* Sr2PdZnN (space group P4/mmm): HSE12 calculated band gap 0.0 eV
* AlV (space group Cmcm): HSEsol calculated band gap 0.0 eV
* TaTi₂Ge (space group Fm3̄m): DFT-HSE06 calculated band gap 0.0 eV
* AlLaO₃ (space group Imma): DFT-r2SCAN calculated band gap 4.2 eV; vs expt.: AlLaO3 (R-3c): band gap = 5.6 eV (single crystal, optical measurement)
* Ga₅P₃As₂ (space group Cm): DFT-PBEsol calculated band gap 1.2 eV; vs expt.: GaAs0.4P0.6 (alloy, F-43m): band gap = 2.1 eV (300 K)
* IrRuSrS₆ (space group P312): PBEsol+DMFT calculated band gap 0.0 eV
* RhMoTa₆ (space group Cmmm): LDA (VWN) calculated band gap 0.0 eV
* Al₂ZnSiP₄ (space group I4̄2m), same cell size and shape as ZnGa₂SiP₄: DFT-r2SCAN calculated band gap 1.7 eV
* YRuO3 (space group Pnma): DFT-r2SCAN calculated band gap 0.0 eV; vs expt.: band gap = 0.07 eV (temperature dependence of resistivity)
* Cu₃Ir (space group I4/mmm): SOGGA calculated band gap 0.0 eV
* La4PtIn3 (space group Pmm2): DFT-HSE06 calculated band gap 0.0 eV
* Al₂CO (space group P4̄m2), biaxial ε∥ = -2%, (001) plane: RS-DDH calculated band gap 1.9 eV
* TiF (space group R3̄m), biaxial ε∥ = -1%, (0001) plane: vdW-DF2 calculated band gap 0.0 eV
* Zn₃AgY₃Si₂ (space group P6̄2m): DFT-HSE06 calculated band gap 0.0 eV
* Pt₂Fe (space group C2/m): HSEsol calculated band gap 0.0 eV
* Zn₃MgNa₂K₂P₄ (space group Fmm2), uniaxially strained by +2% along [100]: DFT-HSE06 calculated band gap 1.6 eV